Simulation summary

crystal & symmetry & system & method & remark & result & experimental value \\
\hline
SnGeSi8 & R3m & - & BLYP & - & computed smallest valence-to-conduction band gap at the same k-point 0.441 eV & - \\
cubic CdCl$_6$Cs$_2$Sr & No. 225 & +0.8% biaxial strain in the (110) plane & DD-PBE0 & - & computed smallest valence-to-conduction band gap at the same k-point 7.393 eV & - \\
rhombohedral AlAsSZn & No. 160 & +1% biaxial strain in the (10-10) plane & r2SCAN meta-GGA & - & computed smallest valence-to-conduction band gap at the same k-point 1.688 eV & - \\
orthorhombic lithium metazirconate & No. 65 & - & MS2 & - & computed smallest valence-to-conduction band gap at the same k-point 4.538 eV & Li2ZrO3 (C2/c): smallest direct gap = 5.5 eV (powder, UV-vis diffuse reflectance) \\
tetragonal La$_2$Mn$_2$O$_3$Se$_2$ & No. 139 & - & HSE06 hybrid DFT & - & computed smallest valence-to-conduction band gap at the same k-point 3.058 eV; largest local magnetic moment (spin contribution) 4.220 μ_B & ordered moment = 4.5 μB (tetragonal layered, for Mn, neutron powder diffraction) \\
monoclinic Ag$_2$GaInSe$_2$Te$_2$ & No. 5 & - & DD-PBE0 & - & computed smallest valence-to-conduction band gap at the same k-point 0.886 eV & - \\
tetragonal Al$_2$AsP & No. 115 & -3% biaxial strain in the (110) plane & r2SCAN0 & - & computed smallest valence-to-conduction band gap at the same k-point 2.778 eV & - \\
cubic Cs$_2$F$_6$KSb & No. 225 & - & SCAN & - & computed smallest valence-to-conduction band gap at the same k-point 4.621 eV & - \\
MgZn4S4Se & R3m & +3% biaxial strain in the (0001) plane & optB86b-vdW & - & computed smallest valence-to-conduction band gap at the same k-point 1.529 eV & - \\
monoclinic As$_2$SSb$_2$SeTe$_4$ & No. 10 & - & r2SCAN+D4 & doubtful: the gap is so narrow that the bands may be crossed or inverted & computed smallest valence-to-conduction band gap at the same k-point 0.145 eV & - \\
α-NaFeO2-type HfN$_2$Sr & No. 166 & - & AK13 & - & computed smallest valence-to-conduction band gap at the same k-point 1.740 eV & - \\
K2SrGeCl6 & R3 & - & HSE06 hybrid DFT & - & computed smallest valence-to-conduction band gap at the same k-point 4.963 eV; directional harmonic mean hole mass ⟨1/m$_h$*⟩⁻¹ 1.369 m0 & - \\